Simulation summary

| crystal | space group | system | functional | remark | result | experiment |
|---|---|---|---|---|---|---|
| IrPdCuGa | F-43m, No. 216 | P = 2.5 GPa | HSE12s | without LO-TO splitting | highest phonon wavenumber at q = 0 (without LO–TO splitting) 223 cm^-1 | - |
| Mg4Se7O | R3, No. 146 | - | DFT-PBEsol | - | longitudinal sound velocity vl (polycrystalline) 4.210 km/s; aggregate shear-wave velocity VS 2.039 km/s; elastic Debye temperature θD 249.3 K | - |
| HfTaRh2 | P-1 | - | PET-OMat-S (machine-learned potential) | - | elastic Debye temperature θD 257.2 K | - |
| Mg3Sc4Ti | P4/mmm, No. 123 | - | r2SCAN+rVV10+SOC | - | DOS within ~0.2 eV of EF 0.901 states/eV per atom | - |
| InGaAsSb | P4mm | +0.75% biaxial strain in the (001) plane | HISS+SOC | - | theoretical energy gap 0.00 eV | - |
| TiMoPtNi | Pmmm, No. 47 | cell parameters taken from VMoPtNi | TM | - | net spin moment 0.00 μ_B/atom | - |
| SrNi2Si | Pmmn, No. 59 | - | DFT-HSE06 | without LO-TO splitting | highest phonon wavenumber at q = 0 (without LO–TO splitting) 378 cm^-1 | - |
| AlB4N3P2 | R3m | -2% biaxial strain in the (0001) plane | GFN1-xTB (tight binding) | - | ΔE vs. the undeformed cell 10.54 meV/atom; average in-plane stress (σxx + σyy)/2 (tensile > 0) -9.155 GPa | - |
| FeCoNi2 | P4/mmm | -2% biaxial strain in the (001) plane | MEAM (force field) | without LO-TO splitting | highest phonon wavenumber at q = 0 (without LO–TO splitting) 320 cm^-1 | - |
| BiSeBr | P63mc, No. 186 | +1.5% equibiaxial strain in (0001) | RS-DDH+SOC | - | theoretical smallest direct gap 1.168 eV | BiSeBr (Pnma): smallest direct gap 1.54 eV (film, room-temperature photoluminescence peak) |
| MgAg2Te2 | P-3m1, No. 164 | - | PET-OMAD-S (machine-learned potential) | - | formation enthalpy -0.32 eV/atom | - |
| ordered Cd0.2Hg0.4Zn0.4Te | R3m, No. 160 | cell parameters taken from MgHg2Zn2Te5 | DFT-HSE06 | - | theoretical energy gap 0.90 eV | - |